Calculated properties

formula	symmetry	case	method	remark	result	experiment
CdSe	P6₃/mmc, hexagonal	-	revPBE+D3(BJ)	-	formation energy -0.47 eV atom⁻¹	CdSe (α (hexagonal), P63mc): formation enthalpy = -0.705 eV/atom (298 K)
CaZn₃S₄	P3m1, trigonal	-	GLLB-SC	-	electron effective mass m* 0.23 m_e	-
ordered CuS₀.₅Se₀.₅	P3m1, trigonal	-3% biaxial strain parallel to (100)	rSCAN	-	density of electronic states g(E) within roughly 0.4 eV on either side of the Fermi level 0.329 states/eV per atom	-
HfGeSiO6	P2	-	PBEsol	doubtful: it includes the strain energy of another functional's geometry	formation energy -2.47 eV atom⁻¹	-
Sn5Si3C2	Cm	-	PET-OMat-S (machine-learned potential)	-	volume 21.6 Å³ per atom	-
Ge₃C	R3m, rhombohedral	-	rev-vdW-DF2	-	second-order elastic constant C33 193.0 GPa; second-order elastic constant C44 51.49 GPa; Voigt-Reuss-Hill Poisson ratio ν_VRH 0.241; calculated Vickers hardness (empirical relation) 7.564 GPa; speed of sound (longitudinal, polycrystalline) 5.277 km/s; S-wave velocity of the polycrystalline material 3.083 km/s	-
TiW	Cmmm, orthorhombic	-1% biaxial strain parallel to (001)	revPBE	-	density of electronic states g(E) within roughly 0.2 eV on either side of the Fermi level 1.439 states/eV per atom; ⟨vF⟩ 3.961 10⁵ m/s; ⟨σ∥⟩ (tension positive) -3.090 GPa	-
SrCaPt3O8	R3m	-	PBEsol	-	formation energy -1.43 eV atom⁻¹	-
AlSb	F-43m	-	PET-OMAD-S (machine-learned potential)	-	volume 29.1 Å³ per atom	volume = 28.86 Å³/atom (diffraction)
Ta5NbRu6	C2/m	at 2 GPa	r2SCAN	-	volume 15.7 Å³ per atom	-
CdZnSSe	P3m1, trigonal	cell parameters taken from HgZnSSe	LDA	-	direction-averaged hole mass mh (harmonic mean) 0.247 m_e	-
ordered Zn₀.₅Hg₀.₅S	P-4m2, tetragonal	-	PBE+D4	-	electron effective mass m* 0.07 m_e	-
W₂Re	Fmmm, orthorhombic	-	r2SCAN	-	density of electronic states g(E) within roughly 0.2 eV on either side of the Fermi level 0.686 states/eV per atom; ⟨vF⟩ 6.923 10⁵ m/s	-
ZrPt3Se5Te3	P3m1	-	rev-vdW-DF2	-	lattice constant a 3.881 Å; c 21.81 Å; D_calc 8.486 g cm⁻³; average distance from each atom to its closest neighbor 2.643 Å	-
CaB₂PtO₆	R-3, rhombohedral	-	SevenNet-l3i5 (machine-learned potential)	-	volume 11.0 Å³ per atom	-
Bi₂Sb₄Te₉	P-3m1, trigonal	-	r²SCAN+D3(BJ)	-	volume 33.4 Å³ per atom	-